Simulation summary

According to DFT (PBE), Pb3CdS4 (space group R-3m) has a formation energy from the elements of -0.5 eV atom⁻¹.
At the DFT (PBEsol) level, a (111) slab of Ni<sub>3</sub>Fe intermetallic (film thickness ~8 Å) (remark: doubtful) shows a spin polarisation of the electronic states near the Fermi level of -69.21 %.
According to vdW-DF-C09, the (10-10) facet of TaN (tantalum nitride) (space group #194) (5.0-Å-thick slab) (remark: doubtful: it includes the strain energy of another functional's geometry) has a γ<sub>surf</sub> of 2.8 J/m^2.
According to DFT-LDA, the (100) facet of TiW<sub>3</sub> intermetallic (space group #12) (13.4-Å-thick slab) has a density of states within about 0.2 eV of the Fermi energy of 0.877 states/eV per atom.
According to DFT (PBE), a P atom occupying a S lattice site in galena (PbS) (space group #225) (1 of 16 replaced) has a lattice parameter a of 5.993 Å, a mean dopant–neighbour distance over the 6 closest atoms of 2.938 Å and a relative variation of the volume per atom of -0.749 %.
At the DFT (PBEsol) level, a neutral Zr-site vacancy in ordered Zr<sub>0.75</sub>Ti<sub>0.25</sub>C (space group #221) (pure-element reservoirs, 32-atom supercell) shows a ΔE<sub>f</sub> of 9.4 eV.
At the r2SCAN meta-GGA level, neutral H in an interstitial position in Ta<sub>2</sub>TiC<sub>3</sub> (tantalum titanium carbide) (space group #71) (30-atom simulation cell) shows a largest displacement of a host atom of 0.147 Å.
At the SevenNet-l3i5 (machine-learned potential) level, the (010) facet of W<sub>2</sub>MoCrN<sub>4</sub> (tungsten molybdenum chromium nitride) (space group #8) (4.2-Å-thick slab) shows a γ<sub>surf</sub> of 1.7 J/m^2.
According to PET-OMat-S (machine-learned potential), a neutral Pd-site vacancy in MnPd<sub>2</sub>Li intermetallic (space group #225) (pure-element reservoirs, 32-atom supercell) has a ΔE<sub>f</sub> of 1.7 eV.
According to DFT (PBE), the (001) facet of TiO<sub>2</sub> (titanium oxide) (space group #62) (18.1-Å-thick slab) has a calculated lowest direct bandgap of 2.708 eV. Measurements on bulk TiO2 (anatase, I41/amd) find a smallest direct gap of 3.5 eV.
According to DFT (PBE), CdZnS2 (space group R3m) has a cell volume per atom of 23 Å³ per atom.
At the CHGNet 0.3.0 (machine-learned potential) level, the (001) surface of HfOS (space group P213) (11.3 Å film) shows a γ<sub>surf</sub> of 0.8 J/m^2.
At the DFT (PBEsol) level, Ta2MoCN2 (space group Amm2) shows a formation energy from the elements of -0.9 eV atom⁻¹.
At the DFT-LDA level, γ-GaSe (space group #160) shows a calculated lowest direct bandgap of 0.575 eV. In the lab, GaSe (R3m) shows a band gap of 2.0 eV.
According to DFT (PBEsol), ordered PbS<sub>0.25</sub>Se<sub>0.25</sub>Te<sub>0.5</sub>(010) (space group #12) (8.8-Å-thick slab) has a calculated lowest direct bandgap of 1.020 eV.
At the HSE06@PBE level, rutile-type SiO<sub>2</sub>(100) (6.3-Å-thick slab) shows a calculated bandgap of 6.6 eV. Measurements on bulk SiO2 (P42/mnm) find an optical gap of 8.75 eV (single crystal, 290 K, optical absorption threshold).
According to PBE+D3(BJ), an As atom occupying a Se lattice site in MoSeTe (space group #186) (1 of 8 replaced) has a lattice parameter a of 3.399 Å, a c-axis lattice parameter of 12.91 Å, a mean dopant–neighbour distance over the 3 closest atoms of 2.527 Å and a relative variation of the volume per atom of -1.211 %.
At the DFT (PBEsol) level, full-Heusler LiPd<sub>2</sub>Ge shows a lattice parameter a of 5.999 Å. In experiments on it, a = 6.008 Å (Heusler L21, 300 K, powder XRD).
At the rVV10 level, a 2D form of SnCuO<sub>2</sub> (tin copper oxide) (space group #99) (3-layer) (remark: doubtful) shows a density of states within about 0.2 eV of the Fermi energy of 0.306 states/eV per atom.
According to HSE06 hybrid DFT, the (110) facet of TiSnS<sub>4</sub> (titanium tin sulfide) (space group #74) (10.2-Å-thick slab) has an E<sub>vac</sub> − E<sub>VBM</sub> of 6.9 eV.
According to PBE+D3(BJ), the (100) facet of MgIn<sub>3</sub> intermetallic (space group #139) (9.2-Å-thick slab) has a WF of 4.0 eV.
At the DFT (PBE) level, Si<sub>4</sub>GeC<sub>3</sub> (space group #215) (remark: doubtful) shows a density of states within about 0.4 eV of the Fermi energy of 0.112 states/eV per atom.
According to HSE06@PBE, SnGe<sub>2</sub>SeTe<sub>2</sub>(010) (space group #8) (10.4-Å-thick slab) has a calculated bandgap of 0.7 eV.
According to DFT (PBE), NaLiCO3 (space group C2/m) has a conduction-band effective mass of 0.70 m₀.